First-principles data

TiScLa2O6 (No. 123), at 2 gigapascals; RPBE (remark: doubtful); largest spin moment on one atom: 0.315 μB
Cu3TaS4 (P-43m), on the lattice of Cu3TaSe4; LDA+U; calculated smallest direct gap: 2.653 eV
ordered Zr0.25Ti0.75O2 (No. 47); DFT-PBEsol; volume: 11.0 Å³/atom
ordered AlAs0.8Sb0.2 (No. 119), -0.5% (001) biaxial strain; DFT-PBEsol; lowest optical phonon at the zone centre (negative if imaginary): 56.67 cm⁻¹
Au2ZnSnO4 (P-3m1); BLYP; density of states within about 0.2 eV of the Fermi level: 0.608 states/eV per atom
Ni6Fe3SrAs5 (No. 194); DFT-PBE; largest spin moment on one atom: 0.330 μB
MnBaGe3O9 (No. 188); PBE+U; volume: 14.7 Å³/atom
FeAgBaF6 (No. 163); PBE+U; largest spin moment on one atom: 4.430 μB
Al4Ir2Ru2Mo (No. 156), uniaxial strain ε = +3% along [0001]; SCAN; density of states within about 0.2 eV of the Fermi level: 0.647 states/eV per atom; energy relative to the unstrained cell: 5.817 meV/atom; uniaxial stress, positive in tension: 3.770 GPa
CuPtV2Sc2 (No. 123); DFT-PBEsol; density of states within about 0.2 eV of the Fermi level: 0.928 states/eV per atom
antiperovskite Fe3RhN (Pm-3m), +1% biaxial strain in the (001) plane, other dimensions held; DFT (LDA); density of states within about 0.2 eV of the Fermi level: 1.108 states/eV per atom; spin polarisation near the Fermi level: -24.27 %; largest spin moment on one atom: 2.450 μB
alpha-MnTe (No. 194), uniaxial strain ε = -1.5% along [0001]; PW91; largest spin moment on one atom: 4.239 μB; vs expt.: unstrained MnTe (NiAs type, P63/mmc): ordered moment = 5 μB (for Mn)
RbCl (No. 221), +1.2% (110) biaxial strain; rSCAN; volume: 30.5 Å³/atom; vs expt.: unstrained RbCl (Fm-3m): volume = 35.63 Å³/atom (diffraction)
NbBiLi2O6 (No. 148); DFT (r2SCAN); formation energy: -2.04 eV/atom
ordered Sn0.75Ge0.25S (No. 8); rev-vdW-DF2; volume: 24.5 Å³/atom
TaGe2 (No. 70); DFT-PBE; density of states within about 0.2 eV of the Fermi level: 0.396 states/eV per atom